Simulation summary

Crystal	Symmetry	Method	Remark	top zone-centre optical mode [cm⁻¹]	measured
Sn3Ag4Ba2P	P-4m2	PET-OMAD-S (machine-learned potential)	without LO-TO splitting	171	-
Hg2CdMgSe4	Pmm2	PBEsol	without LO-TO splitting	277	-
GaPdZr	P6_3/mmc	PET-OMat-S (machine-learned potential)	without LO-TO splitting	240	-
rock-salt InAs	Fm-3m	r²SCAN	without LO-TO splitting	112	InAs (F-43m): highest zone-centre phonon = 214.8 cm⁻¹
Cu6Co	Fmmm	EAM (force field)	doubtful: it relaxed to a cell whose proportions differ from the given one's by over 8%; without LO-TO splitting	263	-
Pt3Fe2Mn2	Imm2	MACE-MPA-0 (machine-learned potential)	without LO-TO splitting	213	-
Zn7STe6	I-4m2	PET-OMat-S (machine-learned potential)	without LO-TO splitting	255	-
Sr2Pd3CuBi4	P-4m2	PBEsol	without LO-TO splitting	163	-
Pt2CuAl	Cmmm	PBEsol	without LO-TO splitting	280	-
KB3S5	P1	PET-OMat-S (machine-learned potential)	without LO-TO splitting	945	-
Ta2CrPd9	P4/mmm	SevenNet-l3i5 (machine-learned potential)	without LO-TO splitting	204	-
TaPb2BiO6	I4/m	PBEsol	without LO-TO splitting	764	-